Computed values

Compound  Space group  Case  Functional  Remark  Result  lab value
Cu  Cmcm  -  WC  -  density of states within about 0.2 eV of the Fermi level 0.296 states/eV per atom; mean Fermi velocity 10.26 10⁵ m/s  -
ScGaAlN$_{3}$  I4mm, No. 107  under biaxial strain of -3% in the (001) plane  revPBE  -  hole mass (harmonic mean over directions) 0.301 m_e; energy relative to the unstrained cell 22.95 meV/atom; mean in-plane stress, positive in tension -12.44 GPa  -
ordered Mo$_{0.5}$W$_{0.5}$S$_{2}$  -  two-dimensional (2D) nanosheet  r2SCAN  -  ionization energy 6.01 eV  -
Y$_{2}$Si$_{3}$As$_{4}$O$_{3}$  P$\bar{4}$2$_{1}$m, No. 113  -  HSE06@PBE  -  calculated band gap 1.54 eV  -
Sr$_{3}$ZrSn$_{2}$O$_{9}$  Cmmm, No. 65  under biaxial strain of -1% in the (010) plane  PBEsol  doubtful  hole mass (harmonic mean over directions) 1.110 m_e  -
hcp Zn  P6$_{3}$/mmc, No. 194  [0001] axis strained uniaxially by +2%  PBE  -  mean transverse strain -0.099 %  -
FeNi5O6  C2/m  -  PBE  not the ground state  shortest distance from Fe to its first shell of neighbours 2.075 Å; longest distance from Fe to its first shell of neighbours 2.150 Å  -
zinc-blende Si$_{0.5}$Ge$_{0.5}$  -  [111] axis strained uniaxially by -2%  LDA  without LO-TO splitting  highest zone-center phonon frequency 427 cm-1  Si0.5Ge0.5 (diamond-type random alloy, Fd-3m): highest zone-centre phonon = 490 cm⁻¹ (film, 300 K, Raman scattering)
TiSi$_{2}$O$_{6}$  C222, No. 21  under biaxial strain of -3% in the (001) plane  r²SCAN0  -  calculated smallest direct gap 7.049 eV  -
fluorite-type CoSi$_{2}$  Fm$\bar{3}$m, No. 225  under biaxial strain of +2.4% in the (001) plane  GFN1-xTB (tight binding)  -  volume 13.9 Å³/atom  unstrained CoSi2 (Fm-3m): volume = 12.87 Å³/atom (diffraction)
CdIn$_{2}$SnO$_{6}$  P$\bar{6}$m2, No. 187  -  MACE-MPA-0 (machine-learned potential)  -  shear modulus (Hill average) 16.80 GPa; Young's modulus (Hill average) 47.52 GPa; elastic constant C11 184.2 GPa; elastic constant C12 175.0 GPa; elastic constant C13 60.33 GPa; elastic constant C33 70.71 GPa  -
AlCo  P4/nmm  -  LDA  -  density of states within about 0.2 eV of the Fermi level 1.073 states/eV per atom; mean Fermi velocity 2.106 10⁵ m/s; spin polarisation near the Fermi level -42.94 %; largest spin moment on one atom 0.863 μB  -
MgHfO$_{3}$  R$\bar{3}$, No. 148  -  PBE  -  density 7.127 g/cm³; mean distance to the nearest neighbour 2.044 Å; lattice constant a 5.334 Å; lattice constant c 14.23 Å; mean distance from the Hf site to its 3 nearest neighbours 2.030 Å  -
Ba$_{2}$SnTiO$_{6}$  Fm$\bar{3}$m, No. 225  -  PBEsol  doubtful: it includes the strain energy of another functional's geometry  formation energy -2.77 eV/atom  -
IrPtSi2  Pmm2  -  WC  -  calculated band gap 0.00 eV  -
Co3Ag3Sn2  P4mm  at 10 GPa  PBE  -  net magnetic moment 0.21 μB/atom  -